We ran HSE06@PBE on KLiTa2O6 (R32) and found that its calculated band gap is 4.4 eV.
When SiGe (P6_3mc) is calculated with LDA, the calculated band gap is 0.4 eV. When Si0.5Ge0.5 (alloy, amorphous) is measured, the optical gap is 1.45 eV (film, hydrogenated a-Si,Ge:H, about 50 at.% Ge, glow discharge, Tauc plot).
When hafnium(IV) nitride (Hf3N4) (I-43d) is calculated with HSE06@PBE, the calculated band gap is 3.0 eV. Experiment gives Hf3N4 (cubic (c-Hf3N4), I-43d) a band gap of 1.8 eV.
When Hf2MoTi2N5 (Imm2) (on the lattice of Hf2ZrTi2N5) is calculated with r²SCAN, the calculated band gap is 0.0 eV.
We ran HSE06@PBE on aluminum antimonate (AlSbO4) (P2_1) (at p = 1.5 GPa) and found that its calculated band gap is 4.5 eV.
We ran GGA-PBE on Nb2TiVO8 (Cm) (under uniaxial strain of -0.75% in the [001] direction) and found that its calculated band gap is 0.0 eV.
We ran HSE06@PBE on SrAl2ZrO6 (P4/mmm) and found that its calculated band gap is 3.6 eV.
When GaAl3N4 (Cm) (+0.5% biaxial strain in the (001) plane) is calculated with r²SCAN, the calculated band gap is 4.0 eV. Experimentally, Al0.75Ga0.25N (alloy, wurtzite, P63mc) has a band gap of 5.25 eV (film, 300 K, deep-UV photoluminescence).
We ran HSE06@PBE on Cd2SSe (P3m1) (at 2 GPa) and found that its calculated band gap is 1.7 eV.
When BaLaTi2O6 (Fm-3m) (+1.12% [001]/[110] shear strain) is calculated with r²SCAN, the calculated band gap is 0.0 eV.
We ran LDA on TiTaC2 (Pmmn) (under uniaxial strain of +0.8% in the [100] direction) and found that its calculated band gap is 0.0 eV.
We ran PBE0@PBE on CuPt-ordered GaAlAs2 (R3m) and found that its calculated band gap is 2.2 eV.
We ran HSE06@PBE on Ga2AlP3 (Cc) (under uniaxial strain of +0.75% in the [001] direction) and found that its calculated band gap is 2.3 eV.
We ran AM05 on an ultrathin sheet of Sb6STe8 and found that its calculated band gap is 0.6 eV.
We ran HSE06@PBE on Cs2SnCdI6 (P4/m) (ε_biax = -0.75% in the (100) plane) and found that its calculated band gap is 1.1 eV.
We ran r²SCAN on In2Ga2SSe3 (P3m1) (ε_biax = +3% in the (0001) plane) and found that its calculated band gap is 0.4 eV.
When a sheet of HfSn2SSe5 is calculated with GGA-PBE, the calculated band gap is 0.3 eV.
We ran HSE06@PBE on WMoSe2Te2 (P-6m2) (ε_biax = -0.5% in the (0001) plane) and found that its calculated band gap is 1.0 eV.
When IrAl3 (C2/m) (using the NiAl3 cell parameters) is calculated with GGA-PBE, the calculated band gap is 0.0 eV.
When YScTa2O8 (P2) (+1.5% biaxial strain in the (010) plane) is calculated with GGA-PBEsol, the calculated band gap is 4.1 eV.
When FeZrO3 (R3c) is calculated with HSE, the calculated band gap is 3.3 eV.
When Mg2Cd4Se3Te3 (P3m1) (at p = 1.5 GPa) is calculated with GGA-PBEsol, the calculated band gap is 0.5 eV.
We ran r²SCAN on trigonal magnesium antimonide and found that its calculated band gap is 0.6 eV. Experiment gives it a band gap of 0.82 eV (α, 298 K).
When AuAgSn8 (C222) (-0.75% biaxial strain in the (001) plane) is calculated with GGA-PBEsol, the calculated band gap is 0.0 eV.
When In2GaAl3N6 (Cm) is calculated with GGA-PBE, the calculated band gap is 1.5 eV.
We ran HSEsol on Zr2TiO6 (P-3m1) and found that its calculated band gap is 3.5 eV.
When hexagonal lanthana (P-3m1) (ε_biax = -2% in the (0001) plane) is calculated with GW (G₀W₀@PBE) (remark: doubtful: the step to a band edge, which was taken from another method's bands, may not hold here), the calculated band gap is 5.3 eV. In experiments on unstrained La2O3 (P-3m1), the band gap is 5.4 eV.
When ScCu2GaO4 (P-3m1) (+1.6% uniaxial strain along [0001]) is calculated with GGA-PBEsol, the calculated band gap is 1.0 eV.
When ScSbSe2Te (R3m) is calculated with SCAN, the calculated band gap is 0.0 eV.
When K3GaSe3 (P2_1/c) is calculated with r²SCAN, the calculated band gap is 2.5 eV.
We ran vdW-DF-C09 on FeNiP2Br2 (Pm) (at p = 3 GPa) and found that its calculated band gap is 0.0 eV.
When ScGaN2 (P4/mmm) is calculated with AM05, the calculated band gap is 0.0 eV.